Simulation summary

WN2 [P-6m2] by RPBE -> mean atomic volume 9.8 Å3/atom; vs expt.: WN2 (R-3m): volume 13.18 Å³/atom (diffraction)
hexagonal La2O3 [P-3m1], oxygen-site phosphorus (6-fold site), (0001)-oriented, in-plane biaxial strain of +1.5%, 1 of 18 sites doped by HSE06 -> theoretical largest energy gap near the Fermi level 2.222 eV, theoretical E_LUMO − E_HOMO 1.108 eV, net magnetic moment of the simulation cell (spin only) 1 μB, largest atomic spin magnetic moment 0.344 μB; vs expt.: undoped La2O3 (P-3m1): band gap 5.5 eV (optical edge)
MnSe2Zn [P-3m1], (10-10) facet, slab thickness = 9.8 Å by LDA -> theoretical bandgap energy 0.00 eV
ordered In0.5Ga0.5S [P-3m1], isolated sheet, 2 layers thick by r2SCAN+D4 -> theoretical smallest valence-to-conduction band gap at the same k-point 2.031 eV